{"formula": "body-centered cubic Ta", "xc": "vdW-DF-cx", "volume [Å³ per atom]": 17.8, "experimental value": "volume = 18.06 Å³/atom (diffraction)"}
{"formula": "MgSnO2", "sg": "P4mm", "xc": "MACE-MPA-0+D3(BJ) (machine-learned potential)", "volume [Å³ per atom]": 17.1}
{"formula": "O5WZr", "sg": "I4mm, #107", "case": "1.5 GPa", "xc": "PET-OMAD-S (machine-learned potential)", "volume [Å³ per atom]": 19.2}
{"formula": "Bi2O2Te", "sg": "I4/mmm, #139", "xc": "DFT (PBE)", "volume [Å³ per atom]": 20.8}
{"formula": "Fe2NiPt", "sg": "P3m1, #156", "xc": "PET-OMat-S (machine-learned potential)", "volume [Å³ per atom]": 12.8}
{"formula": "InN2Y", "sg": "P21/m, #11", "xc": "SevenNet-0+D3(BJ) (machine-learned potential)", "volume [Å³ per atom]": 13.6}
{"formula": "fluorite-type Ga2Pt", "xc": "PW91", "volume [Å³ per atom]": 18.2, "experimental value": "volume = 17.21 Å³/atom (diffraction)"}
{"formula": "Si11Sn", "sg": "C222, #21", "case": "(001) in-plane biaxial strain of -1.6%", "xc": "r2SCAN meta-GGA", "volume [Å³ per atom]": 15.9}
{"formula": "PtAuNiAl", "sg": "Pmmm", "case": "at 9 GPa", "xc": "DFT (PBEsol)", "volume [Å³ per atom]": 13.3}
{"formula": "SSeSn", "sg": "P3m1, #156", "case": "(0001) in-plane biaxial strain of +2.4%", "xc": "rev-vdW-DF2", "volume [Å³ per atom]": 25.1}
{"formula": "CNa4O6Zr", "sg": "C2, #5", "case": "(010) in-plane biaxial strain of +3%", "xc": "PET-OMat-S (machine-learned potential)", "volume [Å³ per atom]": 15.0}
{"formula": "Ca4AlGa3Si4H4", "sg": "P3m1", "xc": "MACE-MPA-0 (machine-learned potential)", "volume [Å³ per atom]": 17.0}
{"formula": "BaO6SrTi2", "sg": "P4/mmm, #123", "case": "+3% strain applied along the [001] axis", "xc": "rigid-ion Morse (force field)", "volume [Å³ per atom]": 12.6}
{"formula": "t-O2Zr", "xc": "LAK", "volume [Å³ per atom]": 11.7, "experimental value": "volume = 11.16 Å³/atom (diffraction)"}
{"formula": "Ga4O8Si", "sg": "C2/m, #12", "xc": "GFN1-xTB (tight binding)", "remark": "doubtful: it relaxed to a cell whose proportions differ from the given one's by over 8%", "volume [Å³ per atom]": 11.9}
{"formula": "Au2InLu", "sg": "Fm-3m, #225", "xc": "PET-OMAD-S (machine-learned potential)", "volume [Å³ per atom]": 19.8, "experimental value": "volume = 19.84 Å³/atom (diffraction)"}
{"formula": "ReMn2Cu3Al6", "sg": "C2/m", "case": "+3% uniaxial strain along [001]", "xc": "PET-OMat-S (machine-learned potential)", "volume [Å³ per atom]": 13.7}
{"formula": "rhodochrosite (CMnO3)", "sg": "R-3c, #167", "case": "(10-10) in-plane biaxial strain of -1.5%", "xc": "r2SCAN meta-GGA", "volume [Å³ per atom]": 10.0, "experimental value": "unstrained CMnO3 (R-3c): volume = 10.29 Å³/atom (295 K, diffraction)"}
{"formula": "ReW", "sg": "Cmmm, #65", "case": "16 GPa", "xc": "DFT (PBE)", "volume [Å³ per atom]": 14.9}
{"formula": "AgB2NaS4", "sg": "I422, #97", "xc": "DFT (PBEsol)", "volume [Å³ per atom]": 15.6}
{"formula": "Cd2SSe", "sg": "P3m1", "xc": "DFT (PBEsol)", "volume [Å³ per atom]": 26.5}
{"formula": "rock-salt LiCl", "sg": "Fm-3m", "xc": "r2SCAN meta-GGA", "volume [Å³ per atom]": 16.5, "experimental value": "volume = 17.00 Å³/atom (diffraction)"}
{"formula": "Ge2O8SiZr", "sg": "C2, #5", "case": "(001) in-plane biaxial strain of -3%", "xc": "rigid-ion Morse (force field)", "volume [Å³ per atom]": 17.7}
{"formula": "hcp Sn", "sg": "P63/mmc", "case": "at 4.5 GPa", "xc": "GFN1-xTB (tight binding)", "volume [Å³ per atom]": 19.6, "experimental value": "Sn (I41/amd) at ambient pressure: volume = 27.06 Å³/atom (298 K, diffraction)"}
{"formula": "ordered Ge0.5Si0.5S2", "sg": "I-4, #82", "case": "+3% strain applied along the [001] axis", "xc": "PET-OMat-S (machine-learned potential)", "volume [Å³ per atom]": 24.4}
{"formula": "AlLa2O6Sc", "sg": "P4/mmm, #123", "case": "5 GPa", "xc": "PET-MAD-S 1.6 (machine-learned potential)", "volume [Å³ per atom]": 11.7}
{"formula": "ordered Pd2Ge0.5Si0.5", "sg": "P-6m2, #187", "xc": "MACE-MPA-0 (machine-learned potential)", "volume [Å³ per atom]": 14.9}
{"formula": "wurtzite AlN", "sg": "P63mc", "xc": "CHGNet 0.3.0+D3(BJ) (machine-learned potential)", "volume [Å³ per atom]": 10.4, "experimental value": "volume = 10.43 Å³/atom (diffraction)"}
{"formula": "ordered HgS0.8Te0.2", "sg": "I-4m2, #119", "xc": "DFT (PBE)", "volume [Å³ per atom]": 28.9}
{"formula": "InGa4BN6", "sg": "Cm", "xc": "DFT (PBEsol)", "volume [Å³ per atom]": 11.0}
{"formula": "Pt3Se4Te2", "sg": "C2/m, #12", "xc": "DFT (PBE)", "volume [Å³ per atom]": 23.4}
{"formula": "WSO6", "sg": "P4/mmm", "xc": "DFT (PBEsol)", "volume [Å³ per atom]": 11.2}